DFT results

Task: estimate the r2SCAN result for hexagonal CsLuO2 (space group #194).
Answer: lowest zone-center optical phonon frequency (negative if imaginary) 47.74 1/cm, mean phonon thermal conductivity κph at a temperature of 300 K 8.376 W/m-K, basal-plane (⊥ c) lattice thermal conductivity at T = 300 K 9.883 W/m-K, c-axis lattice thermal conductivity at 300 K 5.363 W/m-K and average lattice thermal conductivity of the isotopically pure crystal at 300 K 8.378 W/m-K

Task: estimate the PBEsol result for Ca2Ga3Zn (space group Cm).
Answer: e-ph coupling constant 0.365 and electron mean free path at 300 K 7.998 nm

Task: estimate the HSE06+D3 result for trigonal Hf2PtS6 (space group #164) (+1% axial strain in the [11-20] direction).
Answer: a-axis lattice constant 3.584 Å, c lattice constant 17.27 Å, density 6.398 g/cm³, mean nearest-neighbour distance 2.475 Å, minimum first-shell distance around S 2.381 Å and first-shell S bond distance (max.) 2.531 Å

Q: What does HSE06 give for famatinite Cu3SbS4 (space group #121) (under biaxial strain of +1.6% in the (100) plane)?
A: The V/N is 20.0 Å3/atom.
Measurements on unstrained Cu3SbS4 (I-42m) find a volume of 19.49 Å³/atom (diffraction).